Computed values

FrNa2AsTe4 (I-42m) by r2SCAN+D3(BJ) → volume per atom 39.3 A^3/atom
trigonal BaSi2 (P-3m1), +0.75% equibiaxial strain in (0001) by DFT-HSE06 → volume per atom 25.7 A^3/atom; vs measured: unstrained BaSi2 (P-3m1): volume = 25.20 Å³/atom (diffraction)
MgYNO (P4/mmm) by MACE-MPA-0 (machine-learned potential) → volume per atom 12.7 A^3/atom
Sn2PtS6 (P-3m1) by DFT (LDA) → volume per atom 20.0 A^3/atom
Ga2Al3P3Sb2 (Imm2) by mBEEF → volume per atom 23.6 A^3/atom
Sr2AlO3H (I4mm), -3% equibiaxial strain in (110) by DFT-r2SCAN → volume per atom 12.3 A^3/atom
Mg3Sc2 (R-3m) by DFT-r2SCAN → volume per atom 23.8 A^3/atom
rhombohedral BN, pressurized to 4.5 GPa by GFN1-xTB (tight binding) → volume per atom 7.9 A^3/atom; vs measured: BN (F-43m) at ambient pressure: volume = 5.91 Å³/atom (diffraction)
BaYTe2 (R-3m) by DFT (LDA) → volume per atom 32.8 A^3/atom
CoB (Pnma), -0.8% equibiaxial strain in (001) by DFT-PBEsol → volume per atom 7.4 A^3/atom; vs measured: unstrained CoB (Pnma): volume = 7.86 Å³/atom (diffraction)
VB2 (R-3m), -0.8% uniaxial strain along [0001] by DFT-r2SCAN → volume per atom 8.2 A^3/atom; vs measured: unstrained VB2 (P6/mmm): volume = 7.93 Å³/atom (295 K, diffraction)
H2SO4 (C2/c), pressurized to 3 GPa by HSE06+D3(BJ) → volume per atom 9.5 A^3/atom; vs measured: H2SO4 (C2/c) at ambient pressure: volume = 11.15 Å³/atom (diffraction)
IBr (P21/c), pressurized to 1 GPa by HSE06+D3(BJ) (remark: doubtful: it relaxed to a cell whose proportions differ from the given one's by over 8%) → volume per atom 33.5 A^3/atom
MgAl8 (I4/mmm) by PBEsol+D3(BJ) → volume per atom 16.1 A^3/atom
TiMo2TaSi4 (Pmm2), +1.5% [010] uniaxial strain by DFT-r2SCAN → volume per atom 14.9 A^3/atom
Hg2Cd2Se3Te (Pm), -0.75% equibiaxial strain in (100) by PET-OMAD-S+D3(BJ) (machine-learned potential) → volume per atom 28.7 A^3/atom
YCuZn5 (P4/mmm) by DFT-HSE06 → volume per atom 17.9 A^3/atom
NbSiBi (P4/nmm) by PET-MAD-S 1.6 (machine-learned potential) → volume per atom 19.6 A^3/atom
CsKHgO2 (I4mm) by AM05 → volume per atom 24.7 A^3/atom
ZrPt2SSe5 (P3m1) by GFN1-xTB (tight binding) (remark: doubtful: it relaxed to a cell whose proportions differ from the given one's by over 8%) → volume per atom 19.8 A^3/atom
Pb5SnTe6 (C2/m), +1.5% equibiaxial strain in (100) by HISS → volume per atom 34.5 A^3/atom
ZnIn2SiO6 (R-3) by DFT-r2SCAN → volume per atom 10.4 A^3/atom
Ba2LaTaO6 (R-3), -2% equibiaxial strain in (0001) by DFT-r2SCAN → volume per atom 15.9 A^3/atom
CaHf2Ir2 (Fmmm) by PET-OMAD-S (machine-learned potential) → volume per atom 21.4 A^3/atom
ZrSe2I2 (C2/m), +1% biaxial strain in the (001) plane by r2SCAN+D3(BJ) → volume per atom 33.2 A^3/atom
Zr3C (R-3c) by SG4 → volume per atom 18.5 A^3/atom
ScCuAg2 (P4mm) by DFT-HSE06 → volume per atom 17.5 A^3/atom
Mg3BN3 (P4/mmm) by PET-OMAD-S (machine-learned potential) → volume per atom 10.7 A^3/atom; vs measured: Mg3BN3 (P63/mmc): volume = 12.46 Å³/atom (diffraction)
EuLaZnIn (Imm2) by DFT-r2SCAN → volume per atom 29.0 A^3/atom
GeF4 (I-43m), pressurized to 3 GPa by r2SCAN+D3(BJ) → volume per atom 13.1 A^3/atom; vs measured: GeF4 (I-43m) at ambient pressure: volume = 16.50 Å³/atom (diffraction)
Sc3AsS2 (P-3m1) by rev-vdW-DF2 → volume per atom 18.4 A^3/atom
NaAu (Fm-3m) by DFT-HSE06 → volume per atom 27.5 A^3/atom